Calculated properties

* trigonal ordered In$_{0.25}$Al$_{0.75}$As (11-20) surface (space group P3m1), 10.2 Å film: r²SCAN E$_{surf}$ 0.66 J m⁻²
* monoclinic Sr$_2$AgB$_2$S$_6$ (space group C2/m): WC enthalpy of formation -1.00 eV/atom
* tetragonal La$_2$BiTe (space group I4$_1$/amd): HISS electronic DOS in a window of about ±0.2 eV centered on the Fermi energy 0.383 states/eV per atom
* tetragonal Zr$_4$NbGa$_3$ (101) surface (space group I4/mcm), 9.4 Å film: r²SCAN work function 3.68 eV
* rhombohedral ordered ZnS$_{0.5}$Te$_{0.5}$ (11-20) surface (space group R3m), 6.1 Å film: WC ionization energy 5.54 eV
* LiMgInO3 (space group Imm2), (010) surface, 6.4 Å film: SCAN EA 2.86 eV
* Ga3Al3PAs5 (space group P1), neutral Ga vacancy (site 2 of 3), 24-atom cell: LDA (remark: doubtful) total spin moment per cell 0.000 μ_B, highest spin magnetic moment among all atomic sites 0.000 μ_B
* YCu4Ga (space group Cmmm), neutral Ga-on-Cu antisite (8-fold site), 36-atom cell, from the pure elements: PET-OMat-S (machine-learned potential) defect formation enthalpy ΔH$_f$ -0.39 eV
* orthorhombic GaAl$_2$B$_2$P$_5$ (space group Imm2): HSE06 calculated band-gap energy 1.53 eV
* tetragonal Co$_2$Ni$_3$Cu$_2$ (space group I4mm), neutral nickel on the copper site (next to 8 Cu and 4 Ni), 35-atom cell: BEEF-vdW electronic DOS in a window of about ±0.4 eV centered on the Fermi energy 1.025 states/eV per atom, spin polarization near E$_F$ -63.62 %, total spin moment per cell 25.43 μ_B, highest spin magnetic moment among all atomic sites 1.718 μ_B
* triclinic MgPbSe$_2$ (space group P-1), neutral fluorine in an interstitial position, 32-atom cell, from the pure elements: r²SCAN defect formation enthalpy ΔH$_f$ -2.97 eV
* double perovskite Sr$_2$CaWO$_6$ (space group P2$_1$/c): HSE06 unit-cell parameter a 5.752 Å, b-axis length 5.878 Å, cell length c 9.992 Å; vs observed: a = 5.77, b = 5.854 Å (powder X-ray diffraction, on the paper's own axes)
* tetragonal Zr$_4$PtSi (101) surface (space group P4/mcc), 8.3 Å film: r2SCAN+SOC work function 3.57 eV
* monoclinic CdIn$_7$Se$_8$ (space group Cm), far pair: r2SCAN+D4 energy of the pair relative to the two isolated defects -0.013 eV
* monoclinic V$_2$Te$_3$ (space group C2/m), 2D sheet, 2 layers: r2SCAN+D3(BJ) energy of cleavage 0.47 J m⁻²
* orthorhombic CsAgSe$_4$ (001) surface (space group P2$_1$2$_1$2$_1$), 13.9 Å film: PBEsol E$_{surf}$ 0.11 J m⁻²
* tetragonal NiAgIn$_4$ (space group P4/mmm), neutral indium monovacancy, 24-atom cell: HSE06 electronic DOS in a window of about ±0.4 eV centered on the Fermi energy 0.345 states/eV per atom
* Zr6Al2GaN3 (space group C2/m): r²SCAN calculated band-gap energy 0.00 eV
* orthorhombic PtSi (space group Pnma), copper-for-platinum substitution, 1 in 16: PBEsol substitutional energy 1.51 eV
* monoclinic Na$_4$Al$_2$Sc$_2$Te$_5$Se$_3$ (space group Cm): HSE06 electron effective mass 0.32 m_0
* tetragonal YAg$_2$Si$_2$ (space group I4/mmm), neutral nitrogen in an interstitial position, 25-atom cell, from the pure elements: r2SCAN+rVV10+SOC (remark: doubtful: it includes the strain energy of another functional's geometry) defect formation enthalpy ΔH$_f$ 0.47 eV
* alpha-BaHfP$_2$O$_8$, arsenic-for-oxygen substitution (site 3 of 3), 1 in 32: HSE06 calculated largest E$_g$ near the Fermi energy 2.427 eV, calculated gap between the highest occupied and lowest unoccupied levels 1.986 eV, total spin moment per cell 1 μ_B, highest spin magnetic moment among all atomic sites 0.355 μ_B
* Pd3Al (space group I4/mcm), (101) surface, 8.9 Å film: r2SCAN+SOC (remark: doubtful: it includes the strain energy of another functional's geometry) E$_{surf}$ 1.55 J m⁻²
* alpha-MoB$_2$, nitrogen-for-boron substitution, 12.5% N: HSE06 electronic DOS in a window of about ±0.4 eV centered on the Fermi energy 0.253 states/eV per atom
* orthorhombic La$_2$STe$_2$ (010) surface (space group Cmc2$_1$), 8.8 Å film: rev-vdW-DF2 EA 2.99 eV
* orthorhombic BaAg (010) surface (space group Pnma), 4.9 Å film: r²SCAN E$_{surf}$ 0.46 J m⁻²
* W5Mo (space group P4/mmm), (110) surface, 4.5 Å film: HSE06 calculated band-gap energy 0.00 eV
* RhCo$_2$Pt, (100) thin film, about 7 Å thick, with Al for the outermost Co: HSE06 electronic DOS in a window of about ±0.2 eV centered on the Fermi energy 0.400 states/eV per atom, spin polarization near E$_F$ -7.01 %, highest spin magnetic moment among all atomic sites 2.305 μ_B
* hR24-WB$_3$, aluminum-for-boron substitution, 1 in 24: r²SCAN substitutional energy 3.82 eV
* trigonal Ta$_4$Nb$_5$ (space group P-3m1): PET-OMat-S (machine-learned potential) min. optical phonon freq. at Γ (imag. as negative) 65.44 cm^-1
* trigonal TlGeSbBr$_6$ (space group P312), neutral copper in an interstitial position, 27-atom cell: LC-ωPBE calculated largest E$_g$ near the Fermi energy 3.314 eV, total spin moment per cell 1 μ_B, highest spin magnetic moment among all atomic sites 0.149 μ_B
* monoclinic KGeH$_3$ (space group P2$_1$/m), tin-for-germanium substitution, 1 in 6: HSE03 calculated largest E$_g$ near the Fermi energy 2.905 eV, calculated gap between the highest occupied and lowest unoccupied levels 2.905 eV